When SnSiGeO6 (space group No. 1) is calculated with B3LYP, the calculated E_gap is 5.05 eV.
We ran PET-MAD-S 1.6 (machine-learned potential) on Au2InSb (space group P21/m) and found that its V/N is 22.3 Å³/atom.
We ran GGA-PBEsol on a (11-20) slab of alpha-GeTe (space group No. 160) (6.2 Å thick film) and found that its surface energy σ is 0.46 J/m2.
We ran PET-OMat-S (machine-learned potential) on In4AlGaP4As2 (space group C222) and found that its bulk modulus B_0 is 60 GPa.
When WMoTe4 (space group No. 12) is calculated with rev-vdW-DF2, the length of lattice vector a is 28.82 Å, the b-axis lattice constant is 3.536 Å, the c is 6.124 Å, the ρ is 8.607 g/cm³, the mean nearest-neighbour distance is 2.733 Å and the angle between the a and c axes of the conventional cell is 102.3 °.
We ran GGA-PBEsol on a (110) slab of BPC2 (space group No. 17) (8.6 Å thick film) and found that its valence band maximum below the vacuum level is 5.07 eV.
When beta-PbO2 (space group No. 136) is calculated with GGA-PBE, the length of lattice vector a is 5.072 Å and the c is 3.437 Å. When it is measured, a = 4.946, c = 3.379 Å (rutile).
When Cd2Al4Se3S5 (space group No. 8) is calculated with PET-MAD-S 1.6 (machine-learned potential), the Voigt–Reuss–Hill shear modulus is 32.54 GPa, the VRH-averaged elastic modulus E is 86.21 GPa, the maximum phonon frequency at Γ (simulation cell) is 409.5 cm-1, the formation energy referenced to the I41/amd phases of CdAl2S4 and CdAl2Se4 is 12.54 meV/atom, the Poisson's ratio from the Hill-averaged bulk and shear moduli is 0.325 and the speed of sound (longitudinal, polycrystalline) is 5.474 km/s.
When a (001) slab of CrNb2CN2 (space group No. 71) (13.8 Å thick film) is calculated with GGA-PBEsol, the net magnetic moment μ is 0.38 μB/atom.
When a substitutional Pt impurity at the Au site (Pt_Au) in MgCu2-type NaAu2 (Pt doping level: 6.25%) is calculated with RPBE (remark: doubtful), the density of states within about 0.4 eV of the Fermi energy is 0.268 states/eV per atom.
We ran GGA-PBE on a (100) slab of Mg2SnSiN4 (space group No. 82) (4.7 Å thick film) and found that its CBM depth below vacuum is 3.68 eV.
We ran PBE+D3(BJ) on TaSe2 (space group No. 12) and found that its calculated E_gap is 0.00 eV. In experiments on TaSe2 (P63/mmc), the band gap is 0 eV (a metal, no gap).
We ran GGA-PBE on a (110) slab of chalcopyrite CuGaSe2 (7.9 Å thick film) and found that its CBM depth below vacuum is 4.00 eV. As measured, CuGaSe2 (I-42d) has an electron affinity of 4 eV.
When Co2Ir7Ag2Cu (space group No. 6) is calculated with SevenNet-l3i5 (machine-learned potential), the ΔE_f is 0.10 eV atom⁻¹.
We ran rev-vdW-DF2 on a 2D sheet of CrPS4 (space group No. 12) (1-layer slab) and found that its cleavage energy is 0.30 J/m2.
When Sr2TiSnO6 (space group No. 123) is calculated with r²SCAN, the ΔE_f is -2.98 eV atom⁻¹.
We ran DFT-LDA on In2Ga3P2As3 (space group No. 44) (remark: doubtful: it includes the strain energy of another functional's geometry) and found that its ΔE_f is -0.28 eV atom⁻¹.
We ran GGA-PBE on a substitutional Zr impurity at the In site (Zr_In) in B1 InN (site fraction 1/16) (remark: doubtful) and found that its density of states within about 0.4 eV of the Fermi energy is 0.060 states/eV per atom.
When Pb substituting for Hf (site 2 of 2) in Hf2Zr2TiN5 (space group R3m) (1 in 8) is calculated with DFT-LDA, the density of states within about 0.4 eV of the Fermi energy is 0.314 states/eV per atom.
When ScInSe3 (space group No. 156) is calculated with PBE+D3(BJ), the elastic stiffness c13 is 19.19 GPa, the elastic stiffness c33 is 51.64 GPa and the elastic stiffness c44 is 11.52 GPa.
We ran GGA-PBE on a (11-20) slab of TaCo2Cu (space group No. 156) (5.3 Å thick film) and found that its net magnetic moment μ is 0.64 μB/atom.
When In2GaAl3Sb6 (space group No. 5) is calculated with HSE06@PBE, the calculated E_gap is 0.92 eV.
When Ge4Te3Se (space group No. 160) is calculated with PBE0@PBE, the calculated E_gap is 1.30 eV.
When a (010) slab of PdNiGe2 (space group No. 11) (7.0 Å thick film) is calculated with vdW-DF (remark: doubtful), the density of states within about 0.2 eV of the Fermi energy is 0.416 states/eV per atom.
When a substitutional N impurity at the C site (N_C) (site 2 of 2) in Sn3C2Ge (space group No. 156) (N doping level: 25%) is calculated with GGA-PBEsol, the density of states within about 0.4 eV of the Fermi energy is 0.253 states/eV per atom.
We ran PW91 on a (110) slab of NbP (space group No. 109) (4.7 Å thick film) and found that its calculated E_gap is 0.00 eV. When bulk NbP (I41md) is measured, the band gap is 0 eV (a metal, no gap).
We ran SCAN on KLaTi2O6 (space group No. 25) and found that its calculated largest eigenvalue gap in the neighborhood of the Fermi level is 2.308 eV and its calculated energy of the lowest unoccupied state relative to the highest occupied state is 2.308 eV.
We ran GGA-PBEsol on a neutral Al self-interstitial (Al_i) in GaAlN2 (space group No. 8) (supercell size: 36 atoms) and found that its total spin moment m_s of the cell is 1 μ_B and its largest atomic spin magnetic moment is 0.052 μ_B.
We ran revPBE on a (001) slab of Ni2Cu3 (space group No. 71) (6.2 Å thick film) (remark: doubtful: it includes the strain energy of another functional's geometry) and found that its surface energy σ is 1.47 J/m2.
We ran DFT-LDA on a neutral Nb vacancy in a sheet of PdNb2S6 (27-atom cell, from the pure elements) (remark: doubtful: it includes the strain energy of another functional's geometry) and found that its formation energy E_f is 6.56 eV.
When a (010) slab of HfWO4 (space group No. 65) (14.0 Å thick film) is calculated with GGA-PBE, the mean nearest-neighbour distance is 2.011 Å, the separation of the film's two opposite outermost atomic planes is 13.15 Å and the shortest interatomic distance d_min is 1.902 Å.
We ran PET-OMAD-S+D3(BJ) (machine-learned potential) on Ga4Se3S (space group Cm) and found that its V/N is 22.2 Å³/atom.